DFT results

At the r²SCAN + spin-orbit coupling level, SmCdGa [P-62m] (remark: The undoped crystal's own electrons and holes change the coefficient by 10 μV/K or more up to 10²⁰ per cm³ at 300 K, up to 10²¹ at 600 K and up to 10²¹ at 900 K, and the second set's often at heavier doping and lower temperature too. Those values, of which some even have their sign reversed, hang on the overlap, and on giving electrons and holes the same relaxation time. r2SCAN can close a real gap. In the DFT code and without spin-orbit coupling, HSE06 gives these bands no gap) shows a S (undoped, 300 K) of -17 μV K⁻¹, a S (undoped, 600 K) of -26 μV K⁻¹ and a S (undoped, 900 K) of -23 μV K⁻¹.

At the r²SCAN+U and HSE06 level, GeVMoO6 [Pc] shows an elastic constant C11 of 323 GPa, an elastic constant C12 of 202 GPa, an elastic constant C13 of 178 GPa, an elastic constant C22 of 320 GPa, an elastic constant C23 of 177 GPa and an elastic constant C33 of 455 GPa.

At the r²SCAN and r²SCAN+rVV10 level, InSbS4 [P2/m] shows a high-frequency dielectric constant of 7.62, an ε_ion of 6.82, a refractive index (RI) of 2.76, a n_max − n_min of 0.341, a reflectance in the transparent region below the gap of 0.219 and an optical polarizability of 22.7 Å³ per formula unit.

At the r2SCAN meta-GGA level, HfZrON2 [I4mm] (at 600 K) shows a κL along a of 11 W m-1 K-1, a κ_lat (b axis) of 11 W m-1 K-1 and a lattice thermal conductivity along the c axis of 6.3 W m-1 K-1.

At the r2SCAN meta-GGA level, BaNd2ZnS5 [I4/mcm] shows a high-frequency dielectric constant of 6.43, an ε_ion of 13.9, a refractive index (RI) of 2.53, a n_max − n_min of 0.051, a reflectance in the transparent region below the gap of 0.189 and an optical polarizability of 32.6 Å³ per formula unit.

According to r²SCAN + spin-orbit coupling, electrons as charge carriers in Ba4Au2AsP [P2/m] (remark: The undoped crystal's own electrons and holes change the coefficient by 10 μV/K or more up to 10¹⁸ per cm³ at 600 K and up to 10¹⁹ at 900 K, and the second set's often at heavier doping and lower temperature too. Those values hang on the gap, and on giving electrons and holes the same relaxation time. r2SCAN usually makes a gap too narrow. HSE06 gives these bands a gap of 0.93 eV) has a max. power factor/τ (T = 300 K) of 6.7 ×10¹⁰ W/(m K² s), a max. power factor/τ (T = 600 K) of 19 ×10¹⁰ W/(m K² s) and a max. power factor/τ (T = 900 K) of 31 ×10¹⁰ W/(m K² s).

According to r²SCAN+U, alpha-NiMoO4 [C2/m] has a highest phonon frequency ω_max of 1023 cm-1, a highest zone-centre LO frequency of 1021 cm-1, an arithmetic mean of the phonon frequencies of 391 cm-1, a TD derived from the average phonon frequency of 750 K, a largest phonon band gap of 103 cm-1 and a zero-point vibrational energy of 72.7 meV atom⁻¹.

According to r2SCAN meta-GGA, GaAl7N8 [Cm] (600 K) has a κL along a of 49 W m-1 K-1, a κ_lat (b axis) of 58 W m-1 K-1 and a lattice thermal conductivity along the c axis of 54 W m-1 K-1.

At the r2SCAN meta-GGA level, LuBiO3 [R3c] (remark: signs depend on the cell's orientation) shows a piezoelectric stress constant (e15) of -2.28 C/m², a piezoelectric stress constant (e22) of -1.77 C/m², a piezoelectric stress constant (e31) of -3.33 C/m² and a piezoelectric stress constant (e33) of -2.30 C/m².

According to r2SCAN meta-GGA, hexagonal ZrO [P-62m] has an average linear thermal expansion coefficient at 1000 K of 8.0 ppm/°C and an average linear thermal expansion coefficient at 1300 K of 8.1 ppm/°C.

At the r2SCAN meta-GGA level, In3AlN4 [Cm] shows an elastic constant C44 of 65.1 GPa, an elastic constant C55 of 74.9 GPa, an elastic constant C66 of 60.6 GPa, an elastic constant C15 of 16.0 GPa, an elastic constant C25 of -6.8 GPa and an elastic constant C35 of -4.2 GPa.

According to HSE06 + spin-orbit coupling, electrons as charge carriers in chalcopyrite ZnGeP2 [I-42d] has a Seebeck coefficient at 300 K and a carrier concentration of 1e+18 cm⁻³ of -488 μV K⁻¹, a Seebeck coefficient at 300 K and a carrier concentration of 1e+19 cm⁻³ of -293 μV K⁻¹, a Seebeck coefficient at 300 K and a carrier concentration of 1e+20 cm⁻³ of -121 μV K⁻¹ and a Seebeck coefficient at 300 K and a carrier concentration of 1e+21 cm⁻³ of -58 μV K⁻¹.

According to r2SCAN meta-GGA, SbO(AsO4) [P212121] has a dimensionless Fröhlich coupling strength for electrons of 1.79, a polaron binding energy E_pol (electron) of 121 meV, an electron-polaron mass m_pol of 0.60 m0, a hole Fröhlich coupling constant of 8.87 and a mean longitudinal optical phonon energy of 66 meV.

At the r²SCAN + spin-orbit coupling level, KMgSb [P4/nmm] shows a Seebeck coefficient Sa of the undoped material at 900 K of -375 μV K⁻¹ and an undoped thermopower at 900 K with ∇T along c of -989 μV K⁻¹.

According to r2SCAN meta-GGA, GaCr3TiSe8 [R3m] has a root-mean-square displacement of gallium along the c axis at 298 K of 0.087 Å, a 298 K rms displacement ⟨u_⊥c²⟩^(1/2) of gallium atoms of 0.087 Å, a root-mean-square displacement of chromium along the c axis at 298 K of 0.086 Å, a 298 K rms displacement ⟨u_⊥c²⟩^(1/2) of chromium atoms of 0.084 Å, a root-mean-square displacement of titanium along the c axis at 298 K of 0.081 Å and a 298 K rms displacement ⟨u_⊥c²⟩^(1/2) of titanium atoms of 0.098 Å.

At the r²SCAN and r²SCAN+rVV10 level, AuAlTe2 [Ibam] shows a high-frequency dielectric constant of 8.34, an ε_ion of 1.31, a refractive index (RI) of 2.89, a n_max − n_min of 0.389, a reflectance in the transparent region below the gap of 0.236 and an optical polarizability of 19.8 Å³ per formula unit.

At the r2SCAN meta-GGA level, RbCuF3 [I4/mcm] shows a Rb RMS displacement per axis at 0 K of 0.047 Å, a Cu RMS displacement per axis at 0 K of 0.043 Å and a F RMS displacement per axis at 0 K of 0.066 Å.

At the r²SCAN + spin-orbit coupling level, free holes in Mg2ScSbO6 [R3] shows a Seebeck coefficient at 600 K and a carrier concentration of 1e+18 cm⁻³ of 878 μV K⁻¹, a Seebeck coefficient at 600 K and a carrier concentration of 1e+19 cm⁻³ of 679 μV K⁻¹, a Seebeck coefficient at 600 K and a carrier concentration of 1e+20 cm⁻³ of 481 μV K⁻¹ and a Seebeck coefficient at 600 K and a carrier concentration of 1e+21 cm⁻³ of 284 μV K⁻¹.

According to PBEsol + spin-orbit coupling, BaPtSn3 [I4mm] has a plasma frequency of 3.9 eV, an rms Fermi velocity √⟨v_F²⟩ of 0.69 ×10⁶ m/s, a logarithmic average phonon frequency ω_log of 10 meV, an α²F(ω)/ω-weighted RMS phonon energy of 12 meV, an electron-phonon coupling constant λ times mean square phonon energy of 47 meV² and a λ-weighted median phonon energy of 10 meV.

At the r²SCAN+rVV10 level, In2Te5 [I4/m] (remark: without LO-TO splitting) shows an ω_max(Γ) of 194 cm-1.

At the HSE06 + spin-orbit coupling level, electrons as charge carriers in Li2O2 [P-6m2] shows a max. power factor/τ (T = 300 K) of 13 ×10¹⁰ W/(m K² s), a max. power factor/τ (T = 600 K) of 44 ×10¹⁰ W/(m K² s) and a max. power factor/τ (T = 900 K) of 90 ×10¹⁰ W/(m K² s).

Experimentally, Li4WO5 (P-1) has an optical gap of 4.12 eV (powder, absorption onset in UV-Vis diffuse reflectance). According to r2SCAN meta-GGA, Li4WO5 [P-1] has a theoretical smallest same-k valence-to-conduction gap with SOC of 3.96 eV.

At the r2SCAN meta-GGA level, Ba3La4O9 [R3] shows an ordinary refractive index of 1.995 and a refractive index for light polarized along the c axis of 1.983.

According to r²SCAN+rVV10, AlSiSe [R-3m] has an Al RMS displacement per axis at 298 K of 0.101 Å, a Si RMS displacement per axis at 298 K of 0.093 Å and a Se RMS displacement per axis at 298 K of 0.099 Å.